Simulation summary

Ti2MnCo5B2 (P4/mbm, tetragonal) by r2SCAN (remark: the magnetic order is undecided) → magnetic moment 0.54 μB per atom
Sm2MnTiO6 (P21/c, monoclinic) by r2SCAN → formation energy -3.34 eV per atom
AgSnF6 (P-1) by r2SCAN+DMFT at 600 K → share of one kind of magnetic ion in the states at the poorer edge of the gap by DMFT 68 %
FeCo10B3 (Fm-3m, cubic) by r2SCAN with spin-orbit coupling in second variation → orbital moment of the most magnetic atom in r2SCAN 0.047 μB
Ti3AlC2 MAX phase by r2SCAN+DMFT at 600 K with a fixed double counting, paramagnetic → paramagnet's gap by DMFT 0.0 eV, mass enhancement by DMFT 1.10, largest instantaneous local moment along one axis by DMFT 1.52 μB, paramagnet's largest lasting local moment along one axis by DMFT 0.00 μB; vs measured: band gap 0 eV (MAX phase, a metal, no gap)
(010) Mn3Se2S4 surface (P21/c, monoclinic) by r2SCAN → surface energy 0.37 J/m²
Ni5O6 (C2/m, monoclinic) by the RPA on a reaction (on r2SCAN's orbitals, with some energies from r2SCAN) (remark: from its rivals) → mean voltage with Li down to 0.05 V by the RPA 2.13 V
Ruddlesden–Popper Cs2PbBr4 by r2SCAN+rVV10 → density 4.29 g/cm³, energy above competing phases 37 meV/atom, cohesive energy 3.13 eV/atom
C3H8S2 (P21/c, monoclinic) by r2SCAN+D4 → density 1.35 g/cm³, energy above competing phases 68 meV/atom
Er2Fe3Ga (R-3m, rhombohedral) by r2SCAN → density 9.52 g/cm³, energy above competing phases 74 meV/atom, states at Fermi level 0.64 per eV per atom
Na2SiO3 (Cmc21, orthorhombic) by r2SCAN → magnetic moment 0.00 μB per atom
Ti3O5 (C2/m, monoclinic) by r2SCAN → formation energy -3.23 eV per atom; vs measured: formation enthalpy -2456 kJ/mol (monoclinic, 298 K)
(021) Ca2Zn3Pb6 surface (Cmcm, orthorhombic) by r2SCAN → work function 3.79 eV
Bi6Zn2Ru8O27 (C2, monoclinic) by r2SCAN → magnetic moment 0.00 μB per atom
Ga2VO4 (Imma) by r2SCAN+U+rVV10 → formation energy -2.18 eV per atom
RbSc2F7 (Cmmm, orthorhombic) by HSE06 → calculated band gap 8.33 eV
(110) Ga8BiAs7 surface (F-43m, cubic) by r2SCAN → surface energy 0.61 J/m²
Y2CuSe (Cmcm, orthorhombic) by r2SCAN → density 5.78 g/cm³, energy above competing phases 13 meV/atom, cohesive energy 4.81 eV/atom, states at Fermi level 0.52 per eV per atom
BaLu2Te4 (Pnma, orthorhombic) by PBEsol → density 7.18 g/cm³, energy above competing phases -37 meV/atom
NbMo5 (Cmmm) by r2SCAN+DMFT at 600 K with a fixed double counting → magnetic ions' share of the states at the poorer edge of the gap by DMFT, taken as 0 if there is no gap or a wide band sets it 0.00 %
FeVO4 (Cmcm, orthorhombic) by r2SCAN → largest atomic moment 3.86 μB, magnetisation 0.00 T, lead of parallel spins over the best other order -46 meV per magnetic atom; vs measured: FeVO4 (P-1): ordered moment 4.51 μB (for Fe, the largest of three sites, along the ellipse's major axis, at 2 K, by neutron diffraction)
CdInAsS (R3m, rhombohedral) by r2SCAN → shear modulus 23 GPa, Young's modulus 62 GPa
(021) LaGe surface (Cmcm, orthorhombic) by r2SCAN → surface energy 0.77 J/m²
Al4(P2S6)3 (C2, monoclinic) by r2SCAN+rVV10 → magnetic moment 0.00 μB per atom